As measured, IrSn2 (Fm-3m) has a volume of 21.22 Å³/atom (diffraction). According to OFR2, IrSn2 (Fm-3m) has an average volume per atom of 21.3 Å³/atom.
As measured, Cs3Sb2Cl9 (P321) has a volume of 33.68 Å³/atom (diffraction). According to DFT-PBEsol, alpha-Cs3Sb2Cl9 (P321) has an average volume per atom of 32.6 Å³/atom.
When BaMnO3 (P63/mmc) is measured, the volume is 13.03 Å³/atom (diffraction). According to PBE0, BaMnO3 (P6_3mc) has an average volume per atom of 13.6 Å³/atom.
At the r2SCAN+rVV10 level, CsOH (Cmc2_1) shows an average volume per atom of 17.8 Å³/atom.
In experiments on Ag3PO4 (P-43n), a = 6.01 Å (H2_1, diffraction). According to r2SCAN+rVV10, body-centered cubic Ag3PO4 has a lattice parameter a of 5.984 angstrom.
As measured, Li2In2SiSe6 (Cc) has an optical gap of 2.54 eV (at an unstated temperature). At the r2SCAN+rVV10 with independent particles and HSE06's gap, where absorption reaches 1 per μm level, Li2In2SiSe6 (Cc) (cell and ions relaxed in r2SCAN+rVV10) shows a calculated optical gap E_opt of 2.72 eV.
In the lab, YIr (Pm-3m) shows a = 3.4 Å. According to HSE06+D3, B2 YIr has a lattice parameter a of 3.356 angstrom.
As measured, TiOCl (Pmmn) has a band gap of 2.0 eV (orthorhombic FeOCl type, optical spectroscopy). According to DFT-PBEsol, TiOCl (Pmmn) has a calculated band gap of 0.00 eV.
When CdSnAs2 (I-42d) is measured, the transverse speed of sound is 2.06 km/s and the Debye temperature is 223 K (from elastic constants). At the vdW-DF2 level, chalcopyrite CdSnAs2 shows a vL of 3.55 km s⁻¹, a transverse acoustic velocity of 1.95 km s⁻¹ and a ΘD of 202 K.
In experiments on MgAl2O4 (Fd-3m), the Debye temperature is 864 K (spinel, single crystal, 298 K, from elastic constants, natural, quenched, cation-disordered). According to HSE06+D3, MgAl2O4 spinel (Fd-3m) has a ΘD of 859 K.
In experiments on Ni31Si12 (P321), the formation enthalpy is -1850 kJ/mol. According to revPBE+D3, Ni31Si12 (P321) has an E_form of -0.60 eV per atom.
At the DFT (LDA) level, α-KNO3 (Pnma) shows a high-frequency dielectric constant ε∞ of 2.28.
According to PBE0, defect chalcopyrite ZnGa2S4 (I-4) has a calculated band gap of 4.18 eV.
At the QSGW with the vertex level, Li2MoO3(TeO3) (P2_1/c) (at the r2SCAN geometry) shows a calculated band gap of 5.77 eV.
In the lab, ZrW2O8 (P213) shows a C44 of 27.4 GPa (alpha, cubic, 300 K, resonant ultrasound). According to vdW-DF-cx, cubic ZrW2O8 (P2_13) has a stiffness matrix element C33 of 146 GPa, a stiffness matrix element C44 of 25.0 GPa and a stiffness matrix element C66 of 25.0 GPa.
Experiment gives Cu (Fm-3m) a volume of 11.81 Å³/atom (diffraction). At the r2SCANh level, Cu (Fm-3m) shows an average volume per atom of 11.5 Å³/atom.
In experiments on PtAl (P213), the formation enthalpy is -47.95 kcal/mol (298 K). At the B3LYP level, FeSi-type PtAl shows an E_form of -1.25 eV per atom.
Experimentally, LaRu4P12 (Im-3) has a bulk modulus of 172 GPa (powder, high-pressure synchrotron XRD). At the vdW-DF-cx level, LaRu4P12 (Im-3) shows a bulk modulus K of 174 GPa.
Experiment gives LiGaSe2 (Pna21) a band gap of 3.3 eV (powder, diffuse reflectance). According to PBE0, LiGaSe2 (Pna21) has a calculated lowest direct bandgap of 3.85 eV.
When Fe2SiO4 (Pnma) is measured, the volume is 11.01 Å³/atom (diffraction). At the PBE+D3 level, Fe2SiO4 (Pnma) (remark: D3 may have made this false) shows an average volume per atom of 10.9 Å³/atom.
In experiments on GaN (F-43m), the zone-centre TO phonon is 558 cm⁻¹ (zincblende, 300 K, Raman scattering). At the MS2 level, β-GaN shows an ωTO(Γ) of 550 cm-1.
In experiments on GeS2 (amorphous), the optical gap is 3.07 eV (298 K, Tauc gap). According to r2SCAN0, layered monoclinic GeS2 (cell and ions relaxed in r2SCAN+rVV10) has a calculated band gap of 4.42 eV.
Measurements on CeVO4 (I41/amd) find a = 7.399, c = 6.496 Å (300 K, powder XRD). According to r2SCAN+U, tetragonal CeVO4 (I4_1/amd) has a lattice parameter a of 7.409 angstrom and a c lattice constant of 6.483 angstrom.
Measurements on CrCl3 (P3212) find a volume of 22.60 Å³/atom (diffraction). According to HSE06+D3, CrCl3 (C2/m) (remark: D3 may have made this false) has an average volume per atom of 21.7 Å³/atom.